Computed values

C11b molybdenum disilicide, under 4 GPa by PBEsol → unit cell dimension a 3.169 Å, lattice constant c 7.779 Å, density 6.468 g/cc, average nearest-neighbour interatomic distance 2.575 Å, shortest Mo–X distance (X in the first shell) 2.583 Å, maximum first-shell Mo–neighbour separation r_max 2.604 Å [experiment: MoSi2 (C11b, I4/mmm) at ambient pressure: a = 3.211, c = 7.825 Å; MoSi2 (tetragonal, I4/mmm) at ambient pressure: density = 6.24 g/cm³ (theoretical density)]
ZrC (R-3m) by LDA → volume per atom 15.9 A^3/atom [experiment: ZrC (Fm-3m): volume = 12.98 Å³/atom (298 K, diffraction)]
ordered In₀.₅Ga₀.₅Sb (P3m1) by r2SCAN+rVV10 (remark: without LO-TO splitting) → highest optical phonon frequency at Γ 211 cm^-1
RbC8 (P6/mmm), -1.5% biaxial strain in the (0001) plane by PBE → total energy per atom referenced to zero strain 12.15 meV atom⁻¹, half-trace of the in-plane stress tensor (compression negative) -9.608 GPa
LiZnP (F-43m) by revPBE → volume per atom 16.3 A^3/atom [experiment: volume = 16.08 Å³/atom (diffraction)]
B₂NP (P-6m2) by HSE06 → calculated band gap E_g 0.73 eV
Mo₃ReS₈ (P-6m2), +2% equibiaxial strain in (0001) by PBE+D3(BJ) → unit cell dimension a 3.209 Å, lattice constant c 23.77 Å, density 5.723 g/cc, average nearest-neighbour interatomic distance 2.407 Å, shortest S–X distance (X in the first shell) 2.389 Å, maximum first-shell S–neighbour separation r_max 2.413 Å
gallium phosphide (GaP) (F-43m), with the lattice vectors of GaAs by PET-OMat-S+D3(BJ) (machine-learned potential) → G_Hill 44.25 GPa, VRH-averaged elastic modulus E 98.64 GPa, second-order elastic constant C11 87.79 GPa, second-order elastic constant C12 20.09 GPa, second-order elastic constant C44 52.94 GPa, Poisson's ratio (Voigt–Reuss–Hill average) 0.115 [experiment: unstrained GaP (F-43m): shear modulus = 56.5 GPa, Young's modulus = 142 GPa, Poisson's ratio = 0.244 (isotropic average of measured elastic constants); unstrained GaP (cubic, F-43m): C12 = 62.5 GPa (single crystal); unstrained GaP (zinc blende, F-43m): C11 = 140.5 GPa (300 K); unstrained GaP (zincblende, F-43m): C44 = 70.3 GPa (300 K)]
KSrIn₃P₄ (P-43m) by GW (G0W0 from PBE) → calculated direct band gap 0.699 eV
In₂GaP₂As (P3m1) by PET-MAD-S 1.6 (machine-learned potential) → formation energy from the elements -0.37 eV/atom
Ga₃NAs₂ (I-4m2) by r²SCAN → volume per atom 18.4 A^3/atom
Fe₂CoNiB₄ (Pm), +2% equibiaxial strain in (010) by PBEsol → calculated band gap E_g 0.00 eV
Zr2NbWC4 (C2/m), +2.4% uniaxial strain along [100], other dimensions held by PBE → electronic DOS in a window of about ±0.2 eV centered on the Fermi energy 0.321 states/eV per atom
Ni₂InSb (P2₁), under 4 GPa by LDA → electronic DOS in a window of about ±0.2 eV centered on the Fermi energy 0.433 states/eV per atom
h-boron nitride by GW (G0W0 from PBE) → calculated band gap E_g 5.12 eV [experiment: band gap = 5.9 eV (h-BN, approximate)]
Cs₂CoSiO₄ (Cmc2₁) by PBE+U → maximum local spin moment 2.660 μB
Cs2TaNbO6 (Fm-3m) by WC → formation energy from the elements -2.43 eV/atom
Cd3HgS4 (P-43m), on the lattice of Cd3HgSe4 by PBEsol → calculated direct band gap 0.373 eV
PbSiS₃ (R3c), -1% [0001] uniaxial strain by WC → calculated direct band gap 1.286 eV
CdNiF₄ (P4/mmm) by r²SCAN (remark: not the ground state) → net magnetization 0.00 μ_B/atom
alpha-lithium oxide by GW (G0W0 from PBE) → calculated direct band gap 7.966 eV
WMoO6 (P4/mmm), at 3 GPa by PET-OMat-S (machine-learned potential) (remark: without LO-TO splitting) → highest optical phonon frequency at Γ 965 cm^-1
Ti₄Al₂CN (P-3m1), +1.5% equibiaxial strain in (0001) by PBE → unit cell dimension a 3.081 Å, lattice constant c 13.55 Å, density 4.047 g/cc, average nearest-neighbour interatomic distance 2.297 Å, shortest C–X distance (X in the first shell) 2.116 Å, maximum first-shell C–neighbour separation r_max 2.116 Å [experiment: unstrained Ti2AlC0.5N0.5 (alloy, 211 MAX phase, P63/mmc): density = 4.2 g/cm³]
Mg2Al5 (C2/m) by PET-OMAD-S (machine-learned potential) → K_0 61 GPa
Ag₂I₃ (R-3c), under 1.5 GPa by GFN1-xTB (tight binding) → electronic DOS in a window of about ±0.2 eV centered on the Fermi energy 0.973 states/eV per atom
MgO (P42/mnm), +1% uniaxial strain along [001] by PBE0@PBE → calculated band gap E_g 5.77 eV [experiment: unstrained MgO (Fm-3m): band gap = 7.67 eV (ground-state structure, not zinc-blende; at Γ)]
Ba₂ZrTiO₆ (P4mm) by PBEsol → unit cell dimension a 5.734 Å, lattice constant c 4.167 Å, density 6.179 g/cc, average nearest-neighbour interatomic distance 2.133 Å, shortest Zr–X distance (X in the first shell) 2.065 Å, maximum first-shell Zr–neighbour separation r_max 2.102 Å
2H-ScCuO₂, +1.6% equibiaxial strain in (0001) by HSE06 (remark: doubtful: the step to a band edge, which was taken from another method's bands, may not hold here) → calculated band gap E_g 3.79 eV [experiment: unstrained ScCuO2 (phase not stated): band gap = 3.5 eV]
VAu4 (I4/m), -2.4% biaxial strain in the (110) plane by LDA → net magnetization 0.34 μ_B/atom [experiment: unstrained VAu4 (I4/m): saturation moment per atom = 0.2 μB (approximate, one of several experimental values)]
beta-quartz silica, -3% equibiaxial strain in (0001) by PBEsol → harmonic mean of the directional hole effective masses 2.189 m_e, total energy per atom referenced to zero strain 11.06 meV atom⁻¹, half-trace of the in-plane stress tensor (compression negative) -4.180 GPa
fluorite-type nickel disilicide, +1.5% equibiaxial strain in (001) by MACE-MPA-0 (machine-learned potential) → minimum optical phonon frequency ω_min at the Γ point (imaginary modes negative) 251.8 cm^-1
Pb₂TiNbO₆ (P4/mmm) by rVV10 (remark: doubtful: it includes the strain energy of another functional's geometry) → formation energy from the elements -2.36 eV/atom